Within r2SCAN0, LiYbW2O8 [P2/c, No. 13] is found to have a calculated VBM–CBM gap of 6.3 eV. Within r2SCAN+D3, NaBa4Sb3O12 [Im-3m] is found to have a calculated VBM–CBM gap of 2.6 eV. Within B3LYP, scheelite-type BaWO4 [I41/a] is found to have a calculated VBM–CBM gap of 6.6 eV. rock-salt zirconium carbide [Fm-3m, No. 225] was studied in B3LYP, where its calculated VBM–CBM gap equals 0.0 eV. Within HSE06 hybrid DFT, Rb2CuVS4 [Fddd, No. 70] is found to have a calculated VBM–CBM gap of 2.4 eV. Within revPBE, alpha-MoO3 [Pnma] (remark: it relaxed far from the starting structure) is found to have a calculated VBM–CBM gap of 2.2 eV. Experiment gives it a band gap of 3.0 eV (orthorhombic layered). chalcopyrite copper aluminum ditelluride was studied in RPBE, where its calculated VBM–CBM gap equals 1.0 eV. Experiment gives it a band gap of 2.06 eV (approximate). Within r2SCAN-L, alpha-Zn3P2 [P42/nmc] is found to have a calculated VBM–CBM gap of 0.6 eV. When it is measured, the band gap is 1.5 eV. delta-molybdenum mononitride [P63mc, No. 186] was studied in rVV10, where its calculated VBM–CBM gap equals 0.0 eV. In experiments on it, the band gap is 0 eV (hexagonal, ordered, a metal, no gap). Ga2SnGeS6 [Fdd2, No. 43] was studied in HSE06+D3 (remark: D3 may have made this false; it relaxed far from the starting structure), where its calculated VBM–CBM gap equals 2.4 eV. Within optB86b-vdW, NaCeP2Se6 [P21/c, No. 14] is found to have a calculated VBM–CBM gap of 0.2 eV. Within PBE0, In(OH)3 (indium hydroxide) [R-3, No. 148] (r²SCAN-relaxed geometry) is found to have a calculated VBM–CBM gap of 5.4 eV. In experiments on In(OH)3 (cubic, Im-3), the band gap is 4.99 eV (powder, UV-vis diffuse reflectance).